First-principles data

[isotropic Eliashberg theory in r2SCAN] Y8InS4 [I4/m]: superconducting critical temperature T_c from the isotropic Eliashberg equations = 0.0 K
[r2SCAN+rVV10] SiP2O7 [P63/m]: modulus of elasticity in shear = 75 GPa, E = 178 GPa
[r2SCAN, for the best-conducting or the mean polarisation] LiCa3Sb [Cmcm] (remark: above a zero of ε1 at 2.16 eV that is too damped to count): energy of the lowest-lying plasmon mode for the most conducting or the mean polarization = 10.37 eV
[r2SCAN] MoFe2B4 [Immm]: cell volume per atom = 8 Å^3/atom; vs measured: volume = 8.47 Å³/atom (diffraction)
[r2SCAN] Al4GeS7 [Pmn21] (remark: without LO-TO splitting): highest optical phonon frequency at Γ = 550 cm⁻¹
[r2SCAN] Nd2Zn2In3 [Cmcm]: ΔE_f = -0.5 eV per atom
[r2SCAN] Y2FeSi2 (20-1) [C2/m]: work function φ = 2.6 eV
[Boltzmann equation in r2SCAN, with Se's mass set to 32.1] PtSe [P42/mmc], temperature: 300, mass of: Se, mass: 32.1: directionally averaged κ_L at 300 K from the r2SCAN phonon BTE with one element's mass altered = 51.14 W/mK, r2SCAN Boltzmann-transport lattice thermal conductivity κ_l along the best-conducting direction at 300 K after mass substitution on one element = 52.42 W/mK, κ_lat along the lowest-conductivity axis (T = 300 K, BTE, r²SCAN, mass of one atomic species changed) = 48.57 W/mK, κ_lat anisotropy ratio (max/min) at 300 K from the r2SCAN phonon BTE with mass substitution on a single element = 1.08, mean phonon thermal conductivity of the isotopically pure crystal at 300 K from the Boltzmann transport equation in r2SCAN, with the mass of one element altered = 53.45 W/mK, r²SCAN BTE mode-averaged phonon linewidth normalized by frequency at 300 K with mass substitution on one element = 0.25 %
[r2SCAN+rVV10] ZnBe2Se3 [Cc]: modulus of elasticity in shear = 46 GPa, E = 114 GPa
[r2SCAN] ZnIn [Cmcm], spin-orbit: if heavy: electrical resistivity due to phonon scattering at 300 K in the direction of highest conductivity (r²SCAN plus any spin-orbit coupling correction) = 9.35 μΩ·cm, maximum-to-minimum directional resistivity ratio from r2SCAN with any spin-orbit coupling correction = 1.35, Ziman resistivity ρ_e-ph at T = 77 K (r²SCAN plus SOC correction, if any) = 2.29 μΩ·cm, r2SCAN phonon-limited temperature coefficient of resistivity α at 300 K with any correction for spin-orbit coupling = 0.341 % per K, Drude scattering time τ at 300 K = 6.33 fs, intraband plasma energy at the r2SCAN level = 8.66 eV
[r2SCAN] SrZnGa (011) [Imm2]: surface energy per unit area = 0.6 J m⁻²
[r2SCANh] SrMg3SnN4 [Cm] (remark: without LO-TO splitting): highest optical phonon frequency at Γ = 729 cm⁻¹
[r2SCAN] ThCo2Ga3 (11-20) [P6/mmm]: surface energy per unit area = 1.4 J m⁻²
[r2SCAN+rVV10] LiNbO2 [P63/mmc]: calculated band-gap energy = 1.9 eV
[r2SCAN, from the Fermi surface] YPd2B2C [I4/mmm]: average plasma frequency ω_p = 4.96 eV
[AMSET (on r2SCAN's bands)] rock salt sodium bromide [Fm-3m], wavelength: 193, thickness: 2000, diameter: 50, bias: 3, gap: HSE06, bands: semilocal, hole mobility: 20 (remark: with an input set by hand): electron mobility in the photodiode = 26.1 cm² V⁻¹ s⁻¹
[r2SCAN+rVV10] chalcopyrite AgAlS2 [I-42d]: minimum optical phonon frequency at q = 0 = 34 cm⁻¹, highest zone-centre vibrational frequency including the LO shift = 497 cm⁻¹
[r2SCAN] La2Rh2Sn [C2/c], (11-3) surface: surface energy per unit area = 1.0 J m⁻²
[HSEsol] Y2Ge2O7 [P41212]: calculated band-gap energy = 5.9 eV
[r2SCAN] YMoN2 (101) [C2/m]: work function φ = 2.3 eV
[r2SCAN] NiRhSn4 [I422]: ΔE_f = -0.2 eV per atom
[r2SCAN] Th2C2Te [C2/c]: total magnetic moment per atom = 0.0 μB per atom
[HSE06] CoMn2O4 [I41/amd]: birefringence Δn (λ = 193 nm, HSE06 bands) = 0.152, real part of the complex refractive index at 193 nm from HSE06 bands = 2.31
[r2SCAN] cesium tetrafluoroaluminate (CsAlF4) [P-62m]: ΔE_f = -3.7 eV per atom